| compound | symmetry | system | method | remark | result | experiment |
|---|---|---|---|---|---|---|
| SnGe | P63mc | +1.2% uniaxial strain along [0001] | r2SCAN | - | calculated bandgap 0.00 eV | - |
| 4H-Cu | P63/mmc | - | TPSS | - | average DOS within approximately ±0.2 eV of the Fermi level 0.305 states/eV per atom; avg. Fermi velocity v_F 9.877 10⁵ m/s | - |
| orthorhombic Mn3Fe3Ga2 | Amm2, no. 38 | - | LDA | - | average DOS within approximately ±0.2 eV of the Fermi level 1.082 states/eV per atom; spin polarisation of the electronic states near the Fermi level 32.84 %; highest spin moment of any atom 1.659 μB | - |
| Y3Sc4InN8 | Pmmm | - | r2SCAN+D3(BJ) | - | mean atomic volume 12.7 Å³/atom | - |
| rhombohedral scandium oxide (Sc2O3) | R-3c, no. 167 | using the Ga2O3 cell parameters | LDA | - | calculated lowest direct bandgap 4.648 eV | unstrained Sc2O3 (Ia-3): band gap = 6.0 eV (approximate) |
| trigonal SnSi3Ge4 | P3m1, no. 156 | - | PBE | - | length of lattice vector a 4.052 Å; lattice parameter c 13.38 Å; theoretical density 4.309 g/cm^3; ⟨d_NN⟩ 2.450 Å | - |
| rhombohedral LaScB2O6 | R-3, no. 148 | - | MACE-MPA-0 (machine-learned potential) | - | E_form -3.23 eV atom⁻¹ | - |
| monoclinic Pb2Ge3C5 | C2, no. 5 | - | HSE06@PBE | - | calculated lowest direct bandgap 1.719 eV | - |
| orthorhombic GeSiO4 | Imm2, no. 44 | P = 2.5 GPa | r2SCAN | - | length of lattice vector a 5.398 Å; b 8.414 Å; lattice parameter c 9.288 Å; theoretical density 2.594 g/cm^3; ⟨d_NN⟩ 1.627 Å; shortest Ge–neighbor distance in the first coordination shell 1.709 Å | - |
| InGa2NAs2 | P3m1 | - | SevenNet-l3i5 (machine-learned potential) | without LO-TO splitting | maximum zone-center phonon frequency (no LO-TO splitting) 475 cm^-1 | - |
| delafossite copper indium oxide | R-3m, no. 166 | -2% (0001) biaxial strain | PET-OMat-S (machine-learned potential) | - | mean atomic volume 13.9 Å³/atom | unstrained CuInO2 (R-3m): volume = 13.60 Å³/atom (diffraction) |
| rhombohedral TaMo3N4 | R-3m, no. 166 | - | LDA | - | E_form -0.91 eV atom⁻¹ | - |